La2SnS4 (space group Cc) by r2SCAN+rVV10 → lowest zone-center optical phonon frequency 37 cm-1, top of the phonon spectrum at Γ with the LO–TO correction applied 303 cm-1
ThO(CO3) (thorium oxycarbonate) (space group No. 187) by r2SCAN+rVV10 → magnetic moment 0.00 Bohr magnetons per atom
CsInSn2Te6 (space group P1) by r²SCAN → average volume per atom 41.3 Å³ per atom
K2NaBP2 (space group No. 72) by r2SCAN, of the electrons alone, at long wavelengths → refractive index anisotropy (Δn) 0.333
Ba(N3)2 (barium azide) (space group No. 12) by HSE → average volume per atom 15.7 Å³ per atom
rhombohedral zinc indium sulfide by r²SCAN → enthalpy of formation -0.76 eV atom⁻¹
Ba2HfTiO6 (space group No. 225) by HSE → calculated min. direct gap 3.99 eV, calculated band gap in the presence of spin-orbit coupling 3.96 eV [experiment: BaHf0.5Ti0.5O3 (alloy, amorphous): optical gap = 4.6 eV (film, direct allowed transition fit, spectroscopic ellipsometry)]
LiBeF3 (lithium trifluoroberyllate) (space group No. 40) by HSE → calculated Eg 9.87 eV
InF3 (indium fluoride) (space group No. 74) by r²SCAN → ε∞ 2.12, lowest zone-center optical phonon frequency -43 cm-1, top of the phonon spectrum at Γ with the LO–TO correction applied 618 cm-1
Mg(ClO2)2 (magnesium chlorite) (space group No. 11) by r2SCAN+rVV10 → density ρ 2.56 g/cm^3, cohesive energy Ec 3.00 eV atom⁻¹
SrPb(TeO3)2 (space group Pm) by rev-vdW-DF2 → magnetic moment 0.00 Bohr magnetons per atom
Sc3Zr (space group No. 194) by GGA-PBEsol → magnetic moment 0.00 Bohr magnetons per atom
RhTaO4 (space group No. 109) by HSE → calculated Eg 2.74 eV
MgAuIn (space group No. 216), wavelength: 633, thickness: 10 by PBEsol, from the optical spectrum → intraband plasma frequency 7.54 eV
Na5Ge(PO4)3 (space group R32) by r²SCAN → magnetic moment 0.00 Bohr magnetons per atom
Nb2Se3 (space group No. 11) by r2SCAN+rVV10, for the best-conducting or the mean polarisation (remark: above a zero of ε1 at 1.44 eV that is too damped to count) → lowest plasmon energy for the electric field along the most conductive direction or averaged over directions 21.64 eV
Ta3SeBr7 (space group P3m1) by HSE → calculated min. direct gap 1.52 eV
LiCu2S2 (space group No. 122) by r²SCAN → average volume per atom 15.4 Å³ per atom
InTa(PO4)2 (space group P21/c) by r²SCAN → average volume per atom 16.5 Å³ per atom
CaSmNiO4 (space group No. 107) by r²SCAN → density ρ 6.32 g/cm^3, decomposition energy (negative if stable) 35 meV per atom, DOS(EF) 0.13 per eV per atom
Sc2PCl2 (space group P-3m1) by phonons alone in r2SCAN, at 300 K → r2SCAN electron mean free path at 300 K 9.6 nm
Th3Ru (space group No. 12) by r²SCAN → ⟨ε2^inter⟩ (λ = 800–2500 nm) 74.1, volume-normalized absorption cross-section of a small spherical particle in water, averaged over λ = 700–1350 nm 2.8 μm² per μm³, volume-normalized absorption cross-section of a small spherical particle in water, averaged over λ = 400–700 nm 12.1 μm² per μm³
CaPbO3 (space group Cmcm), temperature: 300 by r²SCAN → highest principal lattice thermal conductivity (LTC) at 300 K from an r2SCAN phonon BTE calculation 9.18 W m-1 K-1, r2SCAN phonon thermal conductivity κph in the direction of poorest heat conduction at 300 K 3.45 W m-1 K-1, r2SCAN anisotropy ratio (max/min) of the lattice thermal conductivity κL at 300 K 2.7, isotope-pure κph at T = 300 K, averaged over directions (BTE, r2SCAN) 6.07 W m-1 K-1, average frequency-normalised phonon linewidth at 300 K (Boltzmann transport, r2SCAN) 2.9 %, thermal-conductivity-weighted median phonon mean free path at 300 K from r2SCAN BTE calculations 15.7 nm
BaSnTeS (space group No. 129) by r2SCAN+rVV10 → calculated Kane energy at the minimum direct band gap 2.39 eV
Na2SnO2 (space group C2/c) by DD-RSH-CAM with spin-orbit coupling → calculated Eg 3.57 eV
Li3BN2 (lithium boron nitride) (space group No. 136) by r²SCAN (remark: or more) → mh* along the heaviest direction 50 m_e
YNiBN (space group No. 129) by r2SCAN, for the best-conducting or the mean polarisation (remark: above a zero of ε1 at 1.75 eV that is too damped to count) → lowest plasmon energy for the electric field along the most conductive direction or averaged over directions 15.94 eV
Li2CdSiS4 (space group Pmn21) by r²SCAN (remark: without LO-TO splitting) → top zone-centre optical mode 540 cm-1
Bi2BrF7 (space group Cm) by r2SCAN+rVV10 → average volume per atom 15.3 Å³ per atom
CrB-type calcium monosilicide by r²SCAN → solar absorptance of a flat surface 63 %, localized surface plasmon resonance quality factor −ε1/ε2 at 250 nm 0.33, spectral reflectance at 250 nm 47 %, daylight transmittance at a film thickness of 10 nm 33 %
Th4AlSn (space group I422) by phonons alone in r2SCAN, at 300 K → r2SCAN electron mean free path at 300 K 4.1 nm
Bi2GeTe4 (space group No. 164) by r2SCAN+rVV10 → average volume per atom 34.5 Å³ per atom [experiment: Bi2GeTe4 (R-3m): volume = 29.61 Å³/atom (diffraction)]